ferrite (iron), +1% biaxial strain in the (001) plane by DFT-LDA => atomic volume 10.5 Å³/atom [measured: unstrained Fe (Im-3m): volume = 11.78 Å³/atom (diffraction)]
Si4C3Ge [Pmm2] by rev-vdW-DF2 => atomic volume 13.8 Å³/atom
tetragonal InAuO [P4/mmm] by r2SCAN meta-GGA (remark: doubtful: it relaxed to a cell whose proportions differ from the given one's by over 8%) => atomic volume 17.7 Å³/atom
trigonal SbVS4 [P3m1] by PBE+D3(BJ) => atomic volume 19.9 Å³/atom
rhombohedral NaAsVO4 [R-3] by PBE+U => atomic volume 14.7 Å³/atom
monoclinic La2Co3Si2 [P21/c] by GGA-PBE => atomic volume 18.4 Å³/atom
tetragonal WIrO6 [P4/mmm] by PET-MAD-S 1.6 (machine-learned potential) => atomic volume 13.4 Å³/atom
trigonal titanium dioxide [P3221] by GGA-PBE => atomic volume 20.2 Å³/atom [measured: TiO2 (P42/mnm): volume = 10.38 Å³/atom (diffraction)]
1T-hafnium disulfide [P-3m1], -1% uniaxial strain along [1-100] by r2SCAN+D3(BJ)-ATM => atomic volume 22.4 Å³/atom
trigonal mercury sulfide [P3121], at 2 GPa by DFT-LDA => atomic volume 19.5 Å³/atom [measured: HgS (P3221) at ambient pressure: volume = 23.55 Å³/atom (diffraction)]
tetragonal IrCu [P4/mmm] by r2SCAN+rVV10 => atomic volume 13.0 Å³/atom
monoclinic BaPS3 [P21/c] by MACE-MPA-0 (machine-learned potential) => atomic volume 27.1 Å³/atom [measured: volume = 25.44 Å³/atom (diffraction)]
cubic Li2AgSbBr6 [Fm-3m] by r2SCAN meta-GGA => atomic volume 33.9 Å³/atom
TlGaBi2 [P4/mmm] by GGA-PBE => atomic volume 29.6 Å³/atom
orthorhombic Pb2ZrSnO6 [Amm2], -2% biaxial strain in the (001) plane by GGA-PBEsol => atomic volume 13.8 Å³/atom
orthorhombic FeCoPtNi [Pmmm], -0.8% biaxial strain in the (001) plane by SevenNet-l3i5 (machine-learned potential) => atomic volume 12.2 Å³/atom